Compound; Symmetry; Case; measured; Method; Remark; Result
C12H10CuN12; P-1; -; -; r²SCAN+D3(BJ); doubtful; largest spin moment on one atom 0.679 μB
Pd7Pb; Fm-3m; -; -; PBEsol; -; "Poisson's ratio (Hill average) 0.387; longitudinal speed of sound in a polycrystal 4.338 km/s; transverse speed of sound in a polycrystal 1.864 km/s; elastic Debye temperature 251.7 K"
PdAg3; P63/mmc; -; -; SevenNet-l3i5 (machine-learned potential); -; volume 17.3 Å³/atom
MgZnO2; R-3m; -; -; PBEsol; -; energy relative to the Cm structure -3.70 meV/atom
ZrTeSe4; C2/m; -3% biaxial strain in the (100) plane; -; HSE06+D3; -; "lattice constant a 14.30 Å; lattice constant b 3.723 Å; lattice constant c 6.577 Å; density 5.704 g/cm³; mean distance to the nearest neighbour 2.684 Å; shortest distance from Te to its first shell of neighbours 2.728 Å"
AgPS; Pnma; strained +3% in shear between [010] and [100]; -; HSE06; -; computed band gap 0.92 eV
AgBi2S3Cl; P21/m; +2% biaxial strain in (001), no Poisson relaxation; -; PBEsol; -; "mean distance to the nearest neighbour 2.688 Å; shortest distance from Bi to its first shell of neighbours 2.589 Å; longest distance from Bi to its first shell of neighbours 3.298 Å"
InAl4BAs6; P3m1; -; -; GFN1-xTB (tight binding); -; volume 21.0 Å³/atom
UCuGe; P-6m2; -; -; rVV10; -; "density of states within about 0.2 eV of the Fermi level 1.924 states/eV per atom; mean Fermi velocity 0.879 10⁵ m/s; spin polarisation near the Fermi level 79.28 %; largest spin moment on one atom 2.290 μB"
Ni5CuGa4; P4/mmm; -; -; PBEsol; -; formation energy -0.35 eV/atom
LaAu2Li2; I4/mmm; +1.6% biaxial strain in the (001) plane; -; PBEsol; -; volume 20.9 Å³/atom
rocksalt niobium nitride; -; lattice fixed to that of HfN; -; LDA (VWN); -; mean Fermi velocity 7.952 10⁵ m/s
Zr3TiO8; P-43m; +2.4% biaxial strain in the (001) plane; -; PBEsol; -; "energy relative to the unstrained cell 15.22 meV/atom; mean in-plane stress, positive in tension 9.400 GPa"
Ga5N2As2Sb; Cm; -; -; PET-MAD-S 1.6 (machine-learned potential); without LO-TO splitting; highest zone-center phonon frequency 555 cm-1
BaMg2Si2O7; C2/c; -; -; PET-MAD-S 1.6 (machine-learned potential); without LO-TO splitting; highest zone-center phonon frequency 1022 cm-1
KCdCO3F; P-6m2; under 6 GPa pressure; KCdCO3F (P-6m2) at ambient pressure: optical gap = 5.11 eV (powder, diffuse reflectance); GLLB-SC; -; computed band gap 4.93 eV
Mg3BN3; P4/mmm; -; -; vdW-DF2; -; formation energy -1.17 eV/atom
Ti5Pt3Ni2Ge5; C2; under 5 GPa pressure; -; HSE12; -; computed smallest direct gap 1.423 eV
InB3N2P2; Pmm2; +3% equibiaxial strain in (010); -; GW (G0W0 from HSE06); -; "onset of strong absorption (10 per μm) 1.271 eV; reflectance at 589 nm 33.14 %; refractive index at 589 nm 3.130; extinction coefficient at 589 nm 1.293; refractive index at 193 nm 2.173; extinction coefficient at 193 nm 0.724"
In5N3As2; I4/mmm; under 12 GPa pressure; -; r²SCAN; -; "lattice constant a 3.562 Å; lattice constant c 24.63 Å; density 8.138 g/cm³; mean distance to the nearest neighbour 2.335 Å; shortest distance from N to its first shell of neighbours 2.149 Å; longest distance from N to its first shell of neighbours 2.519 Å"
Al3In2N5; Immm; -; -; LDA; -; computed smallest direct gap 2.095 eV
SrCa3MgIn3; R-3m; ordered R-3m structure with 50% unlike-atom pairs; -; HSE03; -; computed band gap 0.00 eV
KHBr2; I4/mcm; strained +1.5% in shear between [001] and [100]; -; r²SCAN; -; computed smallest direct gap 5.234 eV
Ta2MoPt; P4/mmm; -; -; r²SCAN; -; formation energy -0.40 eV/atom